Calculated properties

Task: estimate the r²SCAN result for gallium nitride [R3m, No. 160] (-0.8% (0001) biaxial strain).
Answer: static dielectric constant ε_0 9.7
When unstrained GaN (wurtzite, P63mc) is measured, the static permittivity is 8.9 (298 K).

Q: What does r²SCAN give for ordered HfTe0.5Se0.5 [Pc, No. 7]?
A: The ρ is 10.87 g/cm3, the ⟨d_NN⟩ is 2.768 Å, the a-axis lattice constant is 5.210 Å, the b-axis lattice constant is 5.203 Å, the c-axis length is 6.863 Å and the interaxial angle β in the conventional cell is 112.3 deg.

Task: estimate the HSE result for SrLa3Zn2 [P4/mmm, No. 123].
Answer: calculated energy band gap 0.00 eV

Q: What does LDA give for CaMn2Sn2 [I4/mmm, No. 139] (cell parameters taken from BaMn2Sn2)?
A: The net magnetic moment μ is 0.00 μB per atom.

Task: estimate the OFR2 result for Hf4Pd [I4/mmm, No. 139].
Answer: average volume per atom 20.1 Å³ per atom

Task: estimate the MACE-MPA-0 (machine-learned potential) result for YScO2H2 [P-4m2, No. 115].
Answer: lowest zone-center optical phonon frequency (negative if imaginary) 112.3 cm^-1

Q: What does r²SCAN+SOC give for W2AgRh [Pmm2]?
A: The average volume per atom is 15.3 Å³ per atom.

Q: What does r²SCAN-L give for BaMgPd2Ag2 [P-3m1, No. 164]?
A: The average volume per atom is 23.2 Å³ per atom.

Q: What does PET-OMat-S (machine-learned potential) give for rhombohedral perovskite lanthanum gallate?
A: The average volume per atom is 12.2 Å³ per atom.
In the lab, it shows a volume of 11.91 Å³/atom (diffraction).

Task: estimate the r²SCAN result for YAl3N4 [R3m] (remark: without LO-TO splitting).
Answer: ω_max(Γ) 835 cm^-1

Task: estimate the SevenNet-l3i5 (machine-learned potential) result for VNi [P21/m, No. 11] (+1.6% [010] uniaxial strain, lateral dimensions fixed).
Answer: lowest zone-center optical phonon frequency (negative if imaginary) 98.59 cm^-1

Task: estimate the r²SCAN result for Cs2MgI2Br2 [I4/mmm].
Answer: mean clamped-ion dielectric constant 3.059, long-wavelength refractive index n_∞ averaged over polarisation directions 1.749 and birefringence n_∥ − n_⊥ relative to the optic axis 0.003

Task: estimate the GGA-PBEsol result for Hg4Se3S [P-43m].
Answer: average volume per atom 28.1 Å³ per atom

Task: estimate the GGA-PBEsol result for BaLa2SnO6 [R3] (+1.5% uniaxial strain along [0001]) (remark: without LO-TO splitting).
Answer: ω_max(Γ) 554 cm^-1

Task: estimate the MACE-MPA-0 (machine-learned potential) result for Ta2HfVN4 [P4mm, No. 99].
Answer: lowest zone-center optical phonon frequency (negative if imaginary) 71.24 cm^-1

Q: What does DSH give for lithium iodate [Pmn21, No. 31]?
A: The calculated energy band gap is 5.43 eV.
When LiIO3 (P63) is measured, the band gap is 4.37 eV (room-temperature experimental gap).